DFT results

- SiO2 (silicon(IV) oxide) (Ima2), +1.6% biaxial strain in the (001) plane: DFT (PBE) electron effective mass 1.02 m_e [expt.: SiO2 (amorphous): electron mass = 0.5 m_e (film, tunnelling effective mass, thermally grown thin oxide, Fowler-Nordheim tunnelling)]
- cassiterite (tin(IV) oxide), at 6 GPa: DFT (PBE) density 6.832 g/cm³, mean distance to the nearest neighbour 2.062 Å, shortest distance from Sn to another atom 2.062 Å [expt.: SnO2 (P42/mnm) at ambient pressure: density = 7 g/cm³ (288 to 298 K)]
- Sb2SSeI2 (Pmn2_1), -3% biaxial strain in the (001) plane: PBE+D3(BJ) volume 29.0 Å³/atom
- MoReSe4 (P-6m2): rev-vdW-DF2 density of states within about 0.2 eV of the Fermi level 0.589 states/eV per atom, spin polarisation near the Fermi level 9.99 %, largest spin moment on one atom 0.302 μB
- orthorhombic strontium dihydride, -3.6% biaxial strain in the (001) plane: SevenNet-0 (machine-learned potential) energy relative to the unstrained cell 8.765 meV/atom, mean in-plane stress, positive in tension -2.697 GPa
- ScZnAlO4 (scandium zinc aluminum oxide) (R3m), +2% biaxial strain in the (0001) plane: DFT (PBEsol) strain normal to the (0001) plane -1.732 %
- ordered CuS0.5Se0.5 (P3m1): MACE-MPA-0 (machine-learned potential) volume 18.8 Å³/atom
- BaSrTi2O6 (P4/mmm), +2.4% biaxial strain in the (100) plane, other dimensions held: DFT (PBEsol) calculated band gap 1.67 eV [expt.: Ba0.5Sr0.5TiO3 (alloy, Pm-3m): optical gap = 3.96 eV (film)]
- Au2Bi intermetallic (Fd-3m): revTPSS calculated band gap 0.00 eV [expt.: band gap = 0 eV (a metal, no gap)]
- B20 RuGe (P2_13), -2% uniaxial strain along [110]: DFT (PBEsol) volume 14.0 Å³/atom
- Ti2CuAl3 intermetallic (Cm), -1.5% biaxial strain in the (010) plane: DFT (r2SCAN) density of states within about 0.2 eV of the Fermi level 0.665 states/eV per atom, energy relative to the unstrained cell 4.216 meV/atom, mean in-plane stress, positive in tension -3.016 GPa
- SrHfMn2Ga10 (Pmmm), +1.2% biaxial strain in the (001) plane: DFT (LDA) volume 16.8 Å³/atom
- In3N2Sb (I-4m2): DFT (PBEsol) density of states within about 0.2 eV of the Fermi level 0.307 states/eV per atom
- W4SSe7 (Cm), -1.5% uniaxial strain along [100]: PBE+D3(BJ) energy relative to the unstrained cell 1.051 meV/atom, uniaxial stress, positive in tension -1.110 GPa
- Sr2FeNbO6 (P4/mmm), +3% biaxial strain in the (110) plane: DFT (r2SCAN) volume 13.2 Å³/atom
- Hf3WFe8 intermetallic (P3m1): WC magnetic moment 0.88 μB/atom
- zinc-blende gallium monoarsenide: DFT (r2SCAN) shear modulus (Hill average) 47.68 GPa, Young's modulus (Hill average) 117.3 GPa, elastic constant C11 117.0 GPa, elastic constant C12 49.91 GPa, elastic constant C44 60.33 GPa [expt.: shear modulus = 46.6 GPa, Young's modulus = 117 GPa, C11 = 118.1 GPa (zincblende, single crystal, pure), C12 = 53.8 GPa (cubic, single crystal), C44 = 59.4 GPa (zinc blende)]
- hexagonal zinc monoselenide, +0.8% uniaxial strain along [0001]: DFT (LDA) energy relative to the unstrained cell 0.453 meV/atom, uniaxial stress, positive in tension 0.825 GPa
- NiV2 intermetallic (Fm-3m): SevenNet-l3i5 (machine-learned potential) elastic constant C11 133.9 GPa, elastic constant C12 134.5 GPa, elastic constant C44 -28.65 GPa
- KYS2 (potassium yttrium sulfide) (R-3m): PET-OMat-S (machine-learned potential) volume 26.2 Å³/atom [expt.: volume = 25.54 Å³/atom (293 K, diffraction)]
- In2AlGaO6 (indium aluminum gallium oxide) (R3): PET-OMat-S (machine-learned potential) volume 11.0 Å³/atom
- Pb2ZrSnO6 (Amm2): SevenNet-l3i5 (machine-learned potential) volume 14.8 Å³/atom
- AgIn5S8 (F-43m): DFT (PBE) (remark: doubtful: so small a gap may close between the k-points) calculated band gap 0.08 eV [expt.: AgIn5S8 (alloy, Fd-3m): band gap = 1.84 eV (ellipsometry)]
- ZrV5CN5 (P3m1), +1% biaxial strain in the (0001) plane: DFT (r2SCAN) volume 9.3 Å³/atom
- InGa5Se4S2 (Cm), +3.6% biaxial strain in the (100) plane, other dimensions held: PBE+D3(BJ) electron effective mass 0.11 m_e
- MgZnSe2 (Pmc21): DFT (PBE) formation energy -0.97 eV/atom
- RhNi2Cu2Al5 intermetallic (Cm), +1.5% shear strain between [001] and [010]: DFT (PBEsol) mean distance to the nearest neighbour 2.420 Å, shortest distance from Rh to its first shell of neighbours 2.444 Å, longest distance from Rh to its first shell of neighbours 2.879 Å
- In4GaAs2Sb3 (Cm): PET-OMat-S+D3(BJ) (machine-learned potential) bulk modulus 47 GPa
- WS2 (tungsten(IV) sulfide) (P6_3/mmc), -2% biaxial strain in the (0001) plane: PET-OMat-S+D3(BJ) (machine-learned potential) volume 17.1 Å³/atom [expt.: unstrained WS2 (P63/mmc): volume = 17.68 Å³/atom (diffraction)]
- CoMo2 intermetallic (Fmmm): DFT (PBEsol) calculated band gap 0.00 eV
- Mg2Co3O5 (magnesium cobalt oxide) (Imm2): rigid-ion Morse (force field) lowest optical phonon at the zone centre (negative if imaginary) 75.11 cm⁻¹
- CaMn2PAs (P3m1), at 4 GPa: DFT (PBE) (remark: doubtful) shortest distance from P to its first shell of neighbours 2.277 Å, longest distance from P to its first shell of neighbours 2.415 Å